First-principles data

Formula  Symmetry  System  Method  Remark  Result  measured
KScRu2O6  Imm2  -  DFT (PBEsol)  -  mean density of states in a window of roughly ±0.4 eV centred on EF 0.694 states/eV per atom; spin polarization near EF 1.01 %; largest local magnetic moment (spin contribution) 0.094 μ_B  -
InGa5As3Sb3  Pmm2, orthorhombic  neutral missing Ga atom (site 3 of 5), 24-atom simulation cell  hybrid DFT (HSE06)  -  theoretical gap between the highest occupied and lowest unoccupied levels 0.000 eV  -
Sc4STe5  C2/m, monoclinic  -  PET-OMAD-S (machine-learned potential)  without LO-TO splitting  highest phonon wavenumber at q = 0 (without LO–TO splitting) 271 cm^-1  -
Hf2SnGeO8  Cmm2, orthorhombic  Ga replacing Sn, 1 out of 4  DFT (r2SCAN)  -  unit-cell edge length a 6.645 angstrom; lattice constant b 6.651 angstrom; cell parameter along the c axis 6.252 angstrom; avg. dopant–NN distance (6 neighbors) 2.015 angstrom; per-atom volume change ΔV/V0 -0.851 %  -
Bi2S2Te  R3m, rhombohedral  isolated sheet, 2L  HSE06+D3  -  theoretical band gap Eg 0.75 eV  -
Li3TaO4  I-43m  neutral Li vacancy, 32-atom cell  hybrid DFT (HSE06)  -  theoretical largest eigenvalue gap in the neighborhood of the Fermi level 5.239 eV; theoretical gap between the highest occupied and lowest unoccupied levels 0.000 eV; total spin magnetic moment of the cell 1 μ_B; largest local magnetic moment (spin contribution) 0.189 μ_B  undoped Li3TaO4 (alloy, Fm-3m): band gap = 4.65 eV
PtAu3 intermetallic  Pmmm, orthorhombic  -  DFT (PBEsol)  -  mean density of states in a window of roughly ±0.4 eV centred on EF 0.426 states/eV per atom  -
NbOBr2  P-1, triclinic  isolated sheet, 2L  DFT-LDA  -  VBM depth below vacuum 5.77 eV  -
CoPd2 intermetallic  Immm, orthorhombic  (110) slab, film 10.9 angstroms in thickness  DFT (r2SCAN)  -  average nearest-neighbor distance 2.608 angstrom; vertical distance between the film's topmost and bottommost nuclei 8.820 angstrom; smallest interatomic separation 2.559 angstrom  -
Sr4SiGeO8  F222, orthorhombic  -  rigid-ion Morse (force field)  -  incompressibility 68 GPa  -
LaRhIn2 intermetallic  Cmcm, orthorhombic  Ru replacing Rh, 1 out of 8  DFT (PBEsol)  -  energy of substitution 0.94 eV  -
MnFe3 intermetallic  I4/mmm, tetragonal  -  DFT (PBEsol)  doubtful  volume per atom 10.3 A^3/atom  -